{"compound": "IrTe6Br3", "space_group": "No. 167", "method": "Boltzmann equation in r2SCAN+rVV10", "share of the lattice thermal conductivity that is tunnelling between modes at 300 K by the Boltzmann equation in r2SCAN [%]": 11.00, "ratio of the best direction's lattice thermal conductivity to the worst's at 300 K by the Boltzmann equation in r2SCAN": 4.54, "lattice thermal conductivity in its worst direction at 300 K by the Boltzmann equation in r2SCAN [W/(m K)]": 0.48, "mean width of the phonons, as a share of their frequency, at 300 K by the Boltzmann equation in r2SCAN [%]": 2.10, "mean lattice thermal conductivity at 300 K by the Boltzmann equation in r2SCAN [W/(m K)]": 1.05}
{"compound": "Bi2SnTe4", "space_group": "No. 166", "method": "Boltzmann equation in r2SCAN+rVV10", "share of the lattice thermal conductivity that is tunnelling between modes at 300 K by the Boltzmann equation in r2SCAN [%]": 13.22, "ratio of the best direction's lattice thermal conductivity to the worst's at 300 K by the Boltzmann equation in r2SCAN": 2.43, "lattice thermal conductivity in its worst direction at 300 K by the Boltzmann equation in r2SCAN [W/(m K)]": 0.60, "mean width of the phonons, as a share of their frequency, at 300 K by the Boltzmann equation in r2SCAN [%]": 3.04, "mean lattice thermal conductivity at 300 K by the Boltzmann equation in r2SCAN [W/(m K)]": 1.16}
{"compound": "LuAsO4", "space_group": "I41/amd", "method": "Boltzmann equation in r2SCAN", "share of the lattice thermal conductivity that is tunnelling between modes at 300 K by the Boltzmann equation in r2SCAN [%]": 2.95, "ratio of the lattice thermal conductivity in r2SCAN at 300 K in the best direction to that in the worst": 1.27, "lattice thermal conductivity in r2SCAN at 300 K in the worst direction [W/(m K)]": 9.76, "mean width of the phonons, as a share of their frequency, in r2SCAN at 300 K [%]": 1.4, "mean lattice thermal conductivity at 300 K by the Boltzmann equation in r2SCAN [W/(m K)]": 10.65}
{"compound": "AgZn2InSe4", "space_group": "No. 121", "method": "Boltzmann equation in r2SCAN", "share of the lattice thermal conductivity that is tunnelling between modes at 300 K by the Boltzmann equation in r2SCAN [%]": 4.36, "ratio of the best direction's lattice thermal conductivity to the worst's at 300 K by the Boltzmann equation in r2SCAN": 1.13, "lattice thermal conductivity in its worst direction at 300 K by the Boltzmann equation in r2SCAN [W/(m K)]": 2.38, "mean width of the phonons, as a share of their frequency, at 300 K by the Boltzmann equation in r2SCAN [%]": 2.58, "mean lattice thermal conductivity at 300 K by the Boltzmann equation in r2SCAN [W/(m K)]": 2.58}
{"compound": "Ti3O3N2", "space_group": "No. 63", "method": "Boltzmann equation in r2SCAN", "share of the lattice thermal conductivity that is tunnelling between modes at 300 K by the Boltzmann equation in r2SCAN [%]": 6.65, "ratio of the best direction's lattice thermal conductivity to the worst's at 300 K by the Boltzmann equation in r2SCAN": 1.22, "lattice thermal conductivity in its worst direction at 300 K by the Boltzmann equation in r2SCAN [W/(m K)]": 8.81, "mean width of the phonons, as a share of their frequency, at 300 K by the Boltzmann equation in r2SCAN [%]": 2.83, "mean lattice thermal conductivity at 300 K by the Boltzmann equation in r2SCAN [W/(m K)]": 10.03, "mean lattice thermal conductivity in r2SCAN at 300 K in grains of 20 nm [W/(m K)]": 3.94}
{"compound": "stannite-type CuZn2InS4", "method": "Boltzmann equation in r2SCAN", "share of the lattice thermal conductivity that is tunnelling between modes at 300 K by the Boltzmann equation in r2SCAN [%]": 1.00, "ratio of the best direction's lattice thermal conductivity to the worst's at 300 K by the Boltzmann equation in r2SCAN": 1.01, "lattice thermal conductivity in its worst direction at 300 K by the Boltzmann equation in r2SCAN [W/(m K)]": 13.58, "mean width of the phonons, as a share of their frequency, at 300 K by the Boltzmann equation in r2SCAN [%]": 1.50, "mean lattice thermal conductivity at 300 K by the Boltzmann equation in r2SCAN [W/(m K)]": 13.66}
{"compound": "half-Heusler ZrNiSn", "space_group": "F-43m", "method": "Boltzmann equation in r2SCAN+rVV10", "share of the lattice thermal conductivity that is tunnelling between modes at 300 K by the Boltzmann equation in r2SCAN [%]": 0.68, "ratio of the best direction's lattice thermal conductivity to the worst's at 300 K by the Boltzmann equation in r2SCAN": 1.00, "lattice thermal conductivity in its worst direction at 300 K by the Boltzmann equation in r2SCAN [W/(m K)]": 18.45, "mean width of the phonons, as a share of their frequency, at 300 K by the Boltzmann equation in r2SCAN [%]": 0.51, "mean lattice thermal conductivity in r2SCAN with dispersion forces at 300 K [W/(m K)]": 18.4, "experiment": "thermal conductivity 8.8 W/(m K) (half-Heusler, 298 K)"}
{"compound": "HgGa4As4Se", "space_group": "No. 160", "method": "Boltzmann equation in r2SCAN", "share of the lattice thermal conductivity that is tunnelling between modes at 300 K by the Boltzmann equation in r2SCAN [%]": 3.12, "ratio of the best direction's lattice thermal conductivity to the worst's at 300 K by the Boltzmann equation in r2SCAN": 5.52, "lattice thermal conductivity in its worst direction at 300 K by the Boltzmann equation in r2SCAN [W/(m K)]": 1.02, "mean width of the phonons, as a share of their frequency, at 300 K by the Boltzmann equation in r2SCAN [%]": 2.46, "mean lattice thermal conductivity at 300 K by the Boltzmann equation in r2SCAN [W/(m K)]": 4.10, "mean lattice thermal conductivity in r2SCAN at 300 K in grains of 20 nm [W/(m K)]": 2.16}
{"compound": "Ca2Si3O8", "space_group": "C2/m", "method": "Boltzmann equation in r2SCAN", "share of the lattice thermal conductivity that is tunnelling between modes at 300 K by the Boltzmann equation in r2SCAN [%]": 18.61, "ratio of the best direction's lattice thermal conductivity to the worst's at 300 K by the Boltzmann equation in r2SCAN": 2.26, "lattice thermal conductivity in r2SCAN at 300 K in the worst direction [W/(m K)]": 2.84, "mean width of the phonons, as a share of their frequency, at 300 K by the Boltzmann equation in r2SCAN [%]": 6.00, "mean lattice thermal conductivity at 300 K by the Boltzmann equation in r2SCAN [W/(m K)]": 4.34}
{"compound": "Rb2Mg2Te3", "space_group": "No. 15", "method": "Boltzmann equation in r2SCAN+rVV10", "share of the lattice thermal conductivity that is tunnelling between modes at 300 K by the Boltzmann equation in r2SCAN [%]": 31.64, "ratio of the best direction's lattice thermal conductivity to the worst's at 300 K by the Boltzmann equation in r2SCAN": 1.49, "lattice thermal conductivity in its worst direction at 300 K by the Boltzmann equation in r2SCAN [W/(m K)]": 0.43, "mean width of the phonons, as a share of their frequency, at 300 K by the Boltzmann equation in r2SCAN [%]": 2.93, "mean lattice thermal conductivity in r2SCAN with dispersion forces at 300 K [W/(m K)]": 0.539}
{"compound": "CeHf3O8", "space_group": "No. 1", "method": "Boltzmann equation in r2SCAN", "share of the lattice thermal conductivity that is tunnelling between modes at 300 K by the Boltzmann equation in r2SCAN [%]": 9.30, "ratio of the best direction's lattice thermal conductivity to the worst's at 300 K by the Boltzmann equation in r2SCAN": 1.23, "lattice thermal conductivity in its worst direction at 300 K by the Boltzmann equation in r2SCAN [W/(m K)]": 4.50, "mean width of the phonons, as a share of their frequency, at 300 K by the Boltzmann equation in r2SCAN [%]": 2.48, "mean lattice thermal conductivity in r2SCAN at 300 K [W/(m K)]": 5.05}
{"compound": "Sc2TiO5", "space_group": "Cmc21", "method": "Boltzmann equation in r2SCAN", "share of the lattice thermal conductivity that is tunnelling between modes at 300 K by the Boltzmann equation in r2SCAN [%]": 7.08, "ratio of the best direction's lattice thermal conductivity to the worst's at 300 K by the Boltzmann equation in r2SCAN": 1.24, "lattice thermal conductivity in its worst direction at 300 K by the Boltzmann equation in r2SCAN [W/(m K)]": 7.75, "mean width of the phonons, as a share of their frequency, at 300 K by the Boltzmann equation in r2SCAN [%]": 2.27, "mean lattice thermal conductivity in r2SCAN at 300 K [W/(m K)]": 8.94}
{"compound": "Ca2Nb2O7 (calcium pyroniobate)", "space_group": "No. 2", "method": "Boltzmann equation in r2SCAN", "share of the lattice thermal conductivity that is tunnelling between modes at 300 K by the Boltzmann equation in r2SCAN [%]": 27.65, "ratio of the lattice thermal conductivity in r2SCAN at 300 K in the best direction to that in the worst": 1.8, "lattice thermal conductivity in r2SCAN at 300 K in the worst direction [W/(m K)]": 1.68, "mean width of the phonons, as a share of their frequency, in r2SCAN at 300 K [%]": 3.9, "mean lattice thermal conductivity at 300 K by the Boltzmann equation in r2SCAN [W/(m K)]": 2.20}
{"compound": "MgCd4Te5", "space_group": "No. 119", "method": "Boltzmann equation in r2SCAN+rVV10", "share of the lattice thermal conductivity that is tunnelling between modes at 300 K by the Boltzmann equation in r2SCAN [%]": 2.66, "ratio of the best direction's lattice thermal conductivity to the worst's at 300 K by the Boltzmann equation in r2SCAN": 1.25, "lattice thermal conductivity in its worst direction at 300 K by the Boltzmann equation in r2SCAN [W/(m K)]": 3.02, "mean width of the phonons, as a share of their frequency, at 300 K by the Boltzmann equation in r2SCAN [%]": 2.18, "mean lattice thermal conductivity in r2SCAN with dispersion forces at 300 K [W/(m K)]": 3.52}
{"compound": "In3GaO6", "space_group": "No. 148", "method": "Boltzmann equation in r2SCAN", "share of the lattice thermal conductivity that is tunnelling between modes at 300 K by the Boltzmann equation in r2SCAN [%]": 5.26, "ratio of the best direction's lattice thermal conductivity to the worst's at 300 K by the Boltzmann equation in r2SCAN": 1.19, "lattice thermal conductivity in its worst direction at 300 K by the Boltzmann equation in r2SCAN [W/(m K)]": 10.47, "mean width of the phonons, as a share of their frequency, at 300 K by the Boltzmann equation in r2SCAN [%]": 1.96, "mean lattice thermal conductivity at 300 K by the Boltzmann equation in r2SCAN [W/(m K)]": 11.79}
{"compound": "ZnAlAsSe", "space_group": "No. 160", "method": "Boltzmann equation in r2SCAN", "share of the lattice thermal conductivity that is tunnelling between modes at 300 K by the Boltzmann equation in r2SCAN [%]": 0.32, "ratio of the best direction's lattice thermal conductivity to the worst's at 300 K by the Boltzmann equation in r2SCAN": 1.21, "lattice thermal conductivity in its worst direction at 300 K by the Boltzmann equation in r2SCAN [W/(m K)]": 15.99, "mean width of the phonons, as a share of their frequency, at 300 K by the Boltzmann equation in r2SCAN [%]": 0.67, "mean lattice thermal conductivity at 300 K by the Boltzmann equation in r2SCAN [W/(m K)]": 18.20}
{"compound": "Ba3In2O6", "space_group": "No. 139", "method": "Boltzmann equation in r2SCAN", "share of the lattice thermal conductivity that is tunnelling between modes at 300 K by the Boltzmann equation in r2SCAN [%]": 15.00, "ratio of the best direction's lattice thermal conductivity to the worst's at 300 K by the Boltzmann equation in r2SCAN": 1.38, "lattice thermal conductivity in its worst direction at 300 K by the Boltzmann equation in r2SCAN [W/(m K)]": 1.89, "mean width of the phonons, as a share of their frequency, at 300 K by the Boltzmann equation in r2SCAN [%]": 5.60, "mean lattice thermal conductivity in r2SCAN at 300 K [W/(m K)]": 2.37}
{"compound": "Cu2TeS", "space_group": "No. 115", "method": "Boltzmann equation in r2SCAN+rVV10", "share of the lattice thermal conductivity that is tunnelling between modes at 300 K by the Boltzmann equation in r2SCAN [%]": 1.18, "mean width of the phonons, as a share of their frequency, in r2SCAN with dispersion forces at 300 K [%]": 2.1}
{"compound": "Cu2CdGeTe2Se2", "space_group": "No. 42", "method": "Boltzmann equation in r2SCAN+rVV10", "share of the lattice thermal conductivity that is tunnelling between modes at 300 K by the Boltzmann equation in r2SCAN [%]": 2.53, "mean width of the phonons, as a share of their frequency, at 300 K by the Boltzmann equation in r2SCAN [%]": 2.77}
{"compound": "half-Heusler ScNiSb", "space_group": "No. 216", "method": "Boltzmann equation in r2SCAN", "share of the lattice thermal conductivity that is tunnelling between modes at 300 K by the Boltzmann equation in r2SCAN [%]": 0.35, "ratio of the best direction's lattice thermal conductivity to the worst's at 300 K by the Boltzmann equation in r2SCAN": 1.00, "lattice thermal conductivity in its worst direction at 300 K by the Boltzmann equation in r2SCAN [W/(m K)]": 14.38, "mean width of the phonons, as a share of their frequency, at 300 K by the Boltzmann equation in r2SCAN [%]": 0.47, "mean lattice thermal conductivity at 300 K by the Boltzmann equation in r2SCAN [W/(m K)]": 14.38, "experiment": "thermal conductivity 8.1 W/(m K) (295 K, measured total)"}
{"compound": "hexagonal terbium indate", "space_group": "No. 185", "method": "Boltzmann equation in r2SCAN", "share of the lattice thermal conductivity that is tunnelling between modes at 300 K by the Boltzmann equation in r2SCAN [%]": 4.09, "ratio of the best direction's lattice thermal conductivity to the worst's at 300 K by the Boltzmann equation in r2SCAN": 1.16, "lattice thermal conductivity in its worst direction at 300 K by the Boltzmann equation in r2SCAN [W/(m K)]": 12.36, "mean width of the phonons, as a share of their frequency, at 300 K by the Boltzmann equation in r2SCAN [%]": 1.79, "mean lattice thermal conductivity in r2SCAN at 300 K [W/(m K)]": 13.0}
{"compound": "α-quartz beryllium difluoride", "method": "Boltzmann equation in r2SCAN", "share of the lattice thermal conductivity that is tunnelling between modes at 300 K by the Boltzmann equation in r2SCAN [%]": 16.26, "ratio of the best direction's lattice thermal conductivity to the worst's at 300 K by the Boltzmann equation in r2SCAN": 1.51, "lattice thermal conductivity in its worst direction at 300 K by the Boltzmann equation in r2SCAN [W/(m K)]": 2.36, "mean width of the phonons, as a share of their frequency, at 300 K by the Boltzmann equation in r2SCAN [%]": 3.98, "mean lattice thermal conductivity in r2SCAN at 300 K [W/(m K)]": 2.8}
{"compound": "In5SnSb3Te", "space_group": "No. 1", "method": "Boltzmann equation in r2SCAN+rVV10", "share of the lattice thermal conductivity that is tunnelling between modes at 300 K by the Boltzmann equation in r2SCAN [%]": 1.87, "mean width of the phonons, as a share of their frequency, in r2SCAN with dispersion forces at 300 K [%]": 1.4}
{"compound": "CdP4 (cadmium tetraphosphide)", "space_group": "No. 14", "method": "Boltzmann equation in r2SCAN+rVV10", "share of the lattice thermal conductivity that is tunnelling between modes at 300 K by the Boltzmann equation in r2SCAN [%]": 9.60, "ratio of the best direction's lattice thermal conductivity to the worst's at 300 K by the Boltzmann equation in r2SCAN": 1.80, "lattice thermal conductivity in its worst direction at 300 K by the Boltzmann equation in r2SCAN [W/(m K)]": 0.95, "mean width of the phonons, as a share of their frequency, at 300 K by the Boltzmann equation in r2SCAN [%]": 4.75, "mean lattice thermal conductivity at 300 K by the Boltzmann equation in r2SCAN [W/(m K)]": 1.37}
{"compound": "InAsS4", "space_group": "No. 10", "method": "Boltzmann equation in r2SCAN+rVV10", "share of the lattice thermal conductivity that is tunnelling between modes at 300 K by the Boltzmann equation in r2SCAN [%]": 3.00, "mean width of the phonons, as a share of their frequency, at 300 K by the Boltzmann equation in r2SCAN [%]": 4.10}
{"compound": "sulvanite-type copper tantalum sulfide", "space_group": "No. 215", "method": "Boltzmann equation in r2SCAN", "share of the lattice thermal conductivity that is tunnelling between modes at 300 K by the Boltzmann equation in r2SCAN [%]": 1.91, "ratio of the best direction's lattice thermal conductivity to the worst's at 300 K by the Boltzmann equation in r2SCAN": 1.00, "lattice thermal conductivity in its worst direction at 300 K by the Boltzmann equation in r2SCAN [W/(m K)]": 4.93, "mean width of the phonons, as a share of their frequency, at 300 K by the Boltzmann equation in r2SCAN [%]": 2.38, "mean lattice thermal conductivity in r2SCAN at 300 K [W/(m K)]": 4.93}
{"compound": "olivine-type magnesium thioaluminate", "method": "Boltzmann equation in r2SCAN+rVV10", "share of the lattice thermal conductivity that is tunnelling between modes at 300 K by the Boltzmann equation in r2SCAN [%]": 6.83, "ratio of the lattice thermal conductivity in r2SCAN with dispersion forces at 300 K in the best direction to that in the worst": 2, "lattice thermal conductivity in r2SCAN with dispersion forces at 300 K in the worst direction [W/(m K)]": 3.97, "mean width of the phonons, as a share of their frequency, in r2SCAN with dispersion forces at 300 K [%]": 1.3, "mean lattice thermal conductivity at 300 K by the Boltzmann equation in r2SCAN [W/(m K)]": 5.95}
{"compound": "spinel CdRh2O4", "method": "Boltzmann equation in r2SCAN", "share of the lattice thermal conductivity that is tunnelling between modes at 300 K by the Boltzmann equation in r2SCAN [%]": 2.00, "ratio of the best direction's lattice thermal conductivity to the worst's at 300 K by the Boltzmann equation in r2SCAN": 1.00, "lattice thermal conductivity in its worst direction at 300 K by the Boltzmann equation in r2SCAN [W/(m K)]": 25.14, "mean width of the phonons, as a share of their frequency, at 300 K by the Boltzmann equation in r2SCAN [%]": 0.50, "mean lattice thermal conductivity in r2SCAN at 300 K [W/(m K)]": 25.1}
{"compound": "Sc6MoO12", "space_group": "No. 148", "method": "Boltzmann equation in r2SCAN", "share of the lattice thermal conductivity that is tunnelling between modes at 300 K by the Boltzmann equation in r2SCAN [%]": 19.16, "ratio of the best direction's lattice thermal conductivity to the worst's at 300 K by the Boltzmann equation in r2SCAN": 1.34, "lattice thermal conductivity in its worst direction at 300 K by the Boltzmann equation in r2SCAN [W/(m K)]": 4.32, "mean width of the phonons, as a share of their frequency, at 300 K by the Boltzmann equation in r2SCAN [%]": 3.35, "mean lattice thermal conductivity in r2SCAN at 300 K [W/(m K)]": 4.8}
{"compound": "Na2MgGeO4", "space_group": "No. 7", "method": "Boltzmann equation in r2SCAN", "share of the lattice thermal conductivity that is tunnelling between modes at 300 K by the Boltzmann equation in r2SCAN [%]": 5.83, "ratio of the best direction's lattice thermal conductivity to the worst's at 300 K by the Boltzmann equation in r2SCAN": 1.45, "lattice thermal conductivity in its worst direction at 300 K by the Boltzmann equation in r2SCAN [W/(m K)]": 6.23, "mean width of the phonons, as a share of their frequency, at 300 K by the Boltzmann equation in r2SCAN [%]": 1.85, "mean lattice thermal conductivity at 300 K by the Boltzmann equation in r2SCAN [W/(m K)]": 7.45}
{"compound": "ZnBe3Te4", "space_group": "No. 215", "method": "Boltzmann equation in r2SCAN", "share of the lattice thermal conductivity that is tunnelling between modes at 300 K by the Boltzmann equation in r2SCAN [%]": 0.72, "ratio of the best direction's lattice thermal conductivity to the worst's at 300 K by the Boltzmann equation in r2SCAN": 1.00, "lattice thermal conductivity in its worst direction at 300 K by the Boltzmann equation in r2SCAN [W/(m K)]": 24.18, "mean width of the phonons, as a share of their frequency, in r2SCAN at 300 K [%]": 0.5, "mean lattice thermal conductivity at 300 K by the Boltzmann equation in r2SCAN [W/(m K)]": 24.18}
{"compound": "MgCd2S3", "space_group": "No. 44", "method": "Boltzmann equation in r2SCAN+rVV10", "share of the lattice thermal conductivity that is tunnelling between modes at 300 K by the Boltzmann equation in r2SCAN [%]": 1.09, "ratio of the best direction's lattice thermal conductivity to the worst's at 300 K by the Boltzmann equation in r2SCAN": 1.50, "lattice thermal conductivity in its worst direction at 300 K by the Boltzmann equation in r2SCAN [W/(m K)]": 6.75, "mean width of the phonons, as a share of their frequency, at 300 K by the Boltzmann equation in r2SCAN [%]": 1.24, "mean lattice thermal conductivity at 300 K by the Boltzmann equation in r2SCAN [W/(m K)]": 8.23}